DFT results

We ran r²SCAN on a (1 0 5) slab of Mn-Zn compound MnZn₂ (I4/mmm) and found that its work function Φ is 4.25 eV.
When TaMn₂SiC₂ (P6₃/mmc) (double counting: fixed, bands: r2scan, kelvin: 600) is calculated with r²SCAN+DMFT at 600 K with a fixed double counting, paramagnetic, the PM-state E_gap (DMFT) is 0.0 eV, the largest long-lived local moment along one axis in paramagnetic DMFT is 1.07 μ_B and the maximum root-mean-square z component of the instantaneous local moment in DMFT is 2.17 μ_B.
When the Cs-Na-In-Bi compound Cs₂NaInBi₂ (Ibam) is calculated with HSE, the theoretical lowest direct bandgap is 0.79 eV and the theoretical E_g^SOC is 0.12 eV.
When the lithium niobium chromium boride LiNbCrB₆ (P6₃/mmc) is calculated with r²SCAN, the max. atomic moment is 1.21 μ_B, the μ_0M_s is 0.00 T, the Fermi-level spin polarization magnitude is 0.00 % and the energetic preference for ferromagnetism over the lowest-lying alternative ordering is -40 meV per magnetic atom.
When NaFe4In2SbO12 (Pmma) is calculated with r²SCAN+U, the max. atomic moment is 3.90 μ_B, the μ_0M_s is 0.00 T and the energetic preference for ferromagnetism over the lowest-lying alternative ordering is -204.1 meV per magnetic atom.
When quaternary Heusler MnFeCoSi is calculated with r²SCAN, the crystallographic density D_x is 7.63 g cm⁻³, the energy above the convex hull of competing phases is 71 meV atom⁻¹, the E_coh per atom is 4.63 eV atom⁻¹ and the total density of states (TDOS) at E_F is 0.30 per eV per atom.
When the zinc palladium gallium telluride ZnPdGa₂Te₅ (Pnc2) is calculated with r²SCAN+rVV10, the crystallographic density D_x is 6.03 g cm⁻³, the energy above the convex hull of competing phases is 61 meV atom⁻¹ and the E_coh per atom is 3.13 eV atom⁻¹.
When InMoO₄(O₂) (Imm2) is calculated with r²SCAN+rVV10, the mean atomic volume is 14.0 Å^3/atom.
When ErFe3N4 (Cmc21) is calculated with r²SCAN (remark: 4f moments left out), the max. atomic moment is 3.35 μ_B, the μ_0M_s is 0.00 T and the energetic preference for ferromagnetism over the lowest-lying alternative ordering is -657 meV per magnetic atom.
We ran r²SCAN on the barium silver oxide BaAg₄O₃ (P4/mmm) and found that its crystallographic density D_x is 7.83 g cm⁻³, its energy above the convex hull of competing phases is 27 meV atom⁻¹, its E_coh per atom is 3.60 eV atom⁻¹ and its total density of states (TDOS) at E_F is 0.23 per eV per atom.
When MoGe₃P₅ (P4/nmm) is calculated with r²SCAN+rVV10, the E_form is 0.09 eV atom⁻¹.
When a (1 1 3) slab of Hf-Ta-Os-Al compound HfTaOs₄Al₂ (P4/mmm) is calculated with r²SCAN, the surface energy σ is 3.02 J/m2.
When V2SiSe5 (P1) is calculated with r²SCAN+rVV10, the magnetization M is 0.33 μB per atom.
When the lanthanum copper oxide La₂Cu₂O₅ (Pbam) is calculated with r²SCAN linear response, Monte Carlo, the Néel temperature from linear-response theory is 237 K. When La2Cu2O5 (phase not stated) is measured, the Néel temperature is 137 K.
When BaSrTiF6 (Pc) is calculated with r²SCAN+U, the crystallographic density D_x is 4.55 g cm⁻³ and the energy above the convex hull of competing phases is 59 meV atom⁻¹.
When the ruthenium boride Ru₇B₃ (P6₃mc) is calculated with linear response in r²SCAN, the electron-phonon mass enhancement parameter λ at the r2SCAN level is 0.95. As measured, it has an electron–phonon coupling constant of 0.48 (hexagonal Ru7B3, ceramic, by McMillan's formula, specific heat and Tc).
We ran PET-MAD, harmonic, on a structure that the potential relaxed and DFT didn't on SrCo₂GeO₆ (P6₃/m) and found that its MLIP-predicted lowest ω_opt(Γ) (< 0 if imaginary) is 49 cm⁻¹, its highest Γ-point phonon frequency without LO-TO splitting (machine-learning potential) is 665 cm⁻¹, its lowest cell-doubling zone-boundary phonon frequency (MLIP, imaginary modes shown as negative) is 32 cm⁻¹, its largest imaginary phonon frequency from a machine-learning potential (given as negative, 0 if none) is 0 cm⁻¹, its upper limit of the phonon spectrum predicted by an ML potential is 665 cm⁻¹ and its mean phonon frequency ⟨ω⟩ (MLIP) is 404 cm⁻¹.
When Ti5W3In2 (P4/mmm) is calculated with PET-OMat, harmonic, on a structure that the potential relaxed and DFT didn't, the MLIP-predicted lowest ω_opt(Γ) (< 0 if imaginary) is 13 cm⁻¹, the highest Γ-point phonon frequency without LO-TO splitting (machine-learning potential) is 298 cm⁻¹, the lowest cell-doubling zone-boundary phonon frequency (MLIP, imaginary modes shown as negative) is 6 cm⁻¹, the largest imaginary phonon frequency from a machine-learning potential (given as negative, 0 if none) is 0 cm⁻¹, the upper limit of the phonon spectrum predicted by an ML potential is 298 cm⁻¹ and the mean phonon frequency ⟨ω⟩ (MLIP) is 168 cm⁻¹.
When Mg3WO6 (R-3) (no spin) is calculated with r²SCAN, the theoretical electronic band gap is 3.75 eV.
When the silver palladium niobium oxide AgPdNbO₄ (I4/mmm) is calculated with r²SCAN, the mean atomic volume is 14.1 Å^3/atom.
We ran r²SCAN+rVV10 on BiMoSbSe₅ (P1) and found that its crystallographic density D_x is 6.23 g cm⁻³.
We ran r²SCAN on the copper zinc aluminum telluride CuZn₂AlTe₄ (I4̄2m) and found that its mean atomic volume is 28.0 Å^3/atom.
When Cu (copper) (Fm3̄m) is calculated with r²SCAN, the E_form is 0.00 eV atom⁻¹.
When NiGeIrO₆ (P312) is calculated with r²SCAN+U, the crystallographic density D_x is 7.52 g cm⁻³.